Simulation summary

| formula | symmetry | case | method | remark | result | experiment |
|---|---|---|---|---|---|---|
| Sr2CuO2Cl | R-3m | - | LDA | - | lowest zone-centre optic mode frequency (negative when imaginary) 61.33 cm-1 | - |
| AcCsF₄ | P4/mmm, No. 123 | ε_[001] = +1%, uniaxial | HSE06 | - | calculated min. direct gap 8.193 eV | - |
| GaIn₄N₅ | I4̄, No. 82 | - | HSEsol | - | calculated min. direct gap 0.804 eV | Ga0.2In0.8N (alloy, P63mc): band gap 0.98 eV (film, 10 K, photoluminescence) |
| LiMgPtSb | F4̄3m, No. 216 | - | r²SCAN | - | N(E) within ~0.2 eV of EF 0.086 states/eV per atom | - |
| AsGa₂In₃N₄ | R3m, No. 160 | ε_[0001] = +0.75%, uniaxial | r²SCAN | - | average strain perpendicular to the loading direction -0.180 % | - |
| In2Al3P3As2 | R3m | - | HSE06 | - | calculated E_gap 1.56 eV | - |
| NVW | P31m, No. 157 | - | r²SCAN | - | mass density 12.15 g/cm3; mean NN distance 2.007 Å; unit-cell parameter a 5.017 Å; c 4.678 Å; V-site bond length averaged over the 3 nearest neighbours 1.992 Å | - |
| Ni₂O₄Pb | Fd3̄m, No. 227 | - | r²SCAN | - | unit-cell parameter a 8.678 Å; mass density 7.899 g/cm3; mean NN distance 2.055 Å | - |
| TaNb3C2P2 | P3m1 | - | HSE12+SOC | - | calculated E_gap 0.00 eV | - |
| CSiSn | P3̄m1, No. 164 | - | GGA-PBEsol | - | N(E) within ~0.2 eV of EF 0.136 states/eV per atom; G_VRH 46.10 GPa; Young's modulus E in the Hill approximation 119.4 GPa; single-crystal elastic constant C11 181.3 GPa; single-crystal elastic constant C12 40.66 GPa; single-crystal elastic constant C13 51.69 GPa | - |
| N₃Ta₂Zr | Ima2, No. 46 | - | PET-OMat-S (machine-learned potential) | without LO-TO splitting | highest-frequency Γ mode without LO–TO splitting 643 cm-1 | - |
| CrP₄ | Immm, No. 71 | - | GGA-PBEsol | - | N(E) within ~0.4 eV of EF 0.510 states/eV per atom; spin polarization P close to the Fermi level 3.14 %; highest Γ-point phonon frequency of the simulation cell 397.9 cm-1; maximum local spin moment 1.586 μ_B | - |
| ZrCo2Si2 | I4/mmm | - | r²SCAN | - | phonon-limited basal-plane resistivity at 300 K 17.56 μΩ cm; ρph(300 K) along c 7.486 μΩ cm; λe-ph 0.212; electron MFP at 300 K 11.32 nm | - |
| Ag2BC2 | I4/mmm | - | PET-OMat-S (machine-learned potential) | - | ΔEf 1.15 eV/atom | - |
| BeCd₃STe₃ | Cm, No. 8 | - | r²SCAN | - | volume per atom 28.9 Å³/atom | - |
| MgO₂Sr | P4/mmm, No. 123 | - | GGA-PBEsol | - | lowest zone-centre optic mode frequency (negative when imaginary) -228.0 cm-1 | - |
| GaSb | - | (110) biaxial strain, ε = +1.5% | r²SCAN | without LO-TO splitting | highest-frequency Γ mode without LO–TO splitting 220 cm-1 | unstrained GaSb (zinc blende, F-43m): highest zone-centre phonon 225.6 cm⁻¹ (Raman scattering) |
| Bi₂MgO₆ | C2/m, No. 12 | - | r²SCAN+D3(BJ) | doubtful | hole effective mass (harmonic mean over directions) 0.766 m₀ | - |
| AlAu₂ | C2/m, No. 12 | - | SG4 | doubtful: it relaxed to a cell whose proportions differ from the given one's by over 8% | calculated E_gap 0.00 eV | AlAu2 (phase not stated): band gap 0 eV (metallic, no gap) |
| Sr2AgCuO4 | C2/m | - | GGA-PBEsol | - | lowest zone-centre optic mode frequency (negative when imaginary) -25.30 cm-1 | - |
| SrPbAlTaO6 | F-43m | - | GGA-PBEsol | - | Debye characteristic temperature from elastic data 515.5 K | - |
| MoSi₂V₃ | Cmmm, No. 65 | in the Ti₃MoSi₂ lattice | HSE06 | - | N(E) within ~0.2 eV of EF 0.600 states/eV per atom | - |
| AuCsMgTe₂ | Cmme, No. 67 | - | r²SCAN | - | unit-cell parameter a 6.928 Å; b-axis length 15.41 Å; c 6.820 Å; mass density 5.560 g/cm3; mean NN distance 2.921 Å | - |
| Zr2AgGa | Pmm2 | - | LDA+SOC | - | calculated E_gap 0.00 eV | - |
| AuIn₆Pd₃Pt₂ | Immm, No. 71 | - | optPBE-vdW | doubtful | formation energy referenced to the Fm3̄m phases of PdPtIn₂ and PdAuIn₂ -1.330 meV/atom | - |
| ScTaO4 | C2/m | - | GGA-PBEsol | - | G_VRH 55.16 GPa; Young's modulus E in the Hill approximation 149.7 GPa; ν (Hill average) 0.356; longitudinal sound velocity vl (polycrystalline) 6.467 km s⁻¹; shear sound speed (polycrystalline) 3.054 km s⁻¹ | - |
| LaPd₂Y | P4/mmm, No. 123 | - | r²SCAN+SOC | - | N(E) within ~0.2 eV of EF 0.738 states/eV per atom; Fermi-surface average of vF 5.030 10⁵ m/s | - |
| GaNi₂Zn | Fm3̄m, No. 225 | - | HSE06 | - | calculated E_gap 0.00 eV | - |
| In₂La₃ | Immm, No. 71 | (010) biaxial strain, ε = -1.2% | rMS-RPBEl | - | N(E) within ~0.2 eV of EF 0.824 states/eV per atom | - |
| GaInSSe₂TeZn | P1, No. 1 | - | GGA-PBEsol | - | volume per atom 26.1 Å³/atom | - |
| AgCl₆IrRb₂ | I4/m, No. 87 | - | r²SCAN | doubtful | average high-frequency dielectric constant 4.119; static refractive index n(0) averaged over directions 2.029 | - |
| Al₄NbTa₃ | Pm, No. 6 | - | GGA-PBEsol | - | N(E) within ~0.2 eV of EF 0.497 states/eV per atom | - |